{"formula": "tungsten trioxide", "sg": "#9", "xc": "HSE06", "remark": "without LO-TO splitting", "highest Γ-point phonon frequency [cm^-1]": 1032}
{"formula": "LuYMg2Hg4", "sg": "#123", "xc": "r2SCAN", "enthalpy of formation [eV/atom]": -0.5}
{"formula": "TlCuBe2Te4", "sg": "#7", "xc": "HSE06", "theoretical lowest direct bandgap [eV]": 1.05}
{"formula": "valentinite (antimony trioxide)", "xc": "HSE06", "high-frequency dielectric constant ε_∞": 4.26, "lowest optical phonon frequency ω_opt(Γ) [cm^-1]": 18, "highest Γ-point phonon frequency including LO–TO splitting [cm^-1]": 745}
{"formula": "zabuyelite (lithium carbonate)", "sg": "#15", "xc": "HSE06", "theoretical lowest direct bandgap [eV]": 7.33, "observed": "optical gap 7.5 eV (roughly, between 7.1 and 7.6 eV by the onset's assumed shape, at 295 K, by reflection electron energy loss spectroscopy)"}
{"formula": "Na3SrPd", "sg": "#63", "case": "compare: mixture", "xc": "BEEF-vdW", "DFT formation energy E_form (BEEF-vdW) [eV/atom]": -0.247, "BEEF-vdW ensemble standard deviation of the formation energy [eV/atom]": 0.083, "uncertainty in the energy above the competing-phase mixture [meV atom⁻¹]": 10, "proportion of ensemble members predicting it to be more stable than the competing-phase mixture [%]": 1}
{"formula": "Cs2Y2W3O13", "sg": "#15", "xc": "r2SCAN", "V/N [Å³/atom]": 21}
{"formula": "LuSi", "sg": "Cmcm", "xc": "LDA", "D_calc [g/cm³]": 8.97, "density of states at the Fermi level [per eV per atom]": 0.45, "observed": "density 8.461 g/cm³ (X-ray)"}
{"formula": "ReBe4Si", "sg": "#216", "xc": "PBEsol with the coupling to phonons", "γ [mJ/(mol K²)]": 8.52}
{"formula": "Cs2TiS3", "sg": "Cmcm", "xc": "r2SCAN", "high-frequency dielectric constant ε_∞": 4.64, "lowest optical phonon frequency ω_opt(Γ) [cm^-1]": 40, "highest Γ-point phonon frequency including LO–TO splitting [cm^-1]": 473, "mean polar phonon frequency [cm^-1]": 108}
{"formula": "Cu2ZnCl4", "sg": "#121", "xc": "r2SCAN", "electronic part of the relative permittivity at the r²SCAN level": 3.73}
{"formula": "boron arsenate", "sg": "#218", "xc": "r2SCAN, of the electrons alone, at long wavelengths", "n": 1.563, "birefringence Δn": 0.000, "observed": "BAsO4 (tetragonal, I-4): refractive index 1.68 (at 589 nm)"}
{"formula": "SnI2Cl6", "sg": "I4/m", "xc": "optB86b-vdW", "V/N [Å³/atom]": 32}
{"formula": "TlSnF3", "sg": "#9", "xc": "rev-vdW-DF2", "V/N [Å³/atom]": 20}
{"formula": "Rb2MoSe4", "sg": "#11", "xc": "r2SCAN", "high-frequency dielectric constant ε_∞": 4.83}
{"formula": "CaGe2As2S2", "sg": "P-3m1", "xc": "HSE06", "theoretical E_gap [eV]": 1.3}
{"formula": "hexagonal barium hydride", "xc": "r2SCAN", "D_calc [g/cm³]": 4.52, "energy relative to competing phases [meV atom⁻¹]": 20, "cohesive energy per atom [eV/atom]": 2.85, "observed": "BaH2 (C29, Pnma): density 4.21 g/cm³"}
{"formula": "Ca2Pd", "sg": "#189", "case": "wavelength: 633, thickness: 10", "xc": "PBEsol, for the best-conducting or the mean polarisation", "lowest plasmon energy (best-conducting or mean polarization) [eV]": 8.92}
{"formula": "Ca8Sb4H2O", "sg": "I4/mmm", "xc": "r2SCAN", "D_calc [g/cm³]": 3.78, "cohesive energy per atom [eV/atom]": 3.72}
{"formula": "SnGeO3", "sg": "#162", "xc": "r2SCAN", "V/N [Å³/atom]": 21}
{"formula": "xenotime yttrium phosphate", "xc": "r2SCAN", "D_calc [g/cm³]": 4.25, "energy relative to competing phases [meV atom⁻¹]": -193, "cohesive energy per atom [eV/atom]": 6.45, "observed": "density 4.307 g/cm³ (xenotime, 298 K)"}
{"formula": "potassium formate", "sg": "#44", "xc": "HSE06", "theoretical lowest direct bandgap [eV]": 6.86}
{"formula": "CaAu4Zn2", "sg": "#139", "xc": "r2SCAN+rVV10", "magnetic moment per atom [μB/atom]": 0.0}
{"formula": "YAlSi3", "sg": "#74", "case": "wavelength: 300, thickness: 10", "xc": "PBEsol, from the optical spectrum", "ħω_p (Drude) [eV]": 5.93}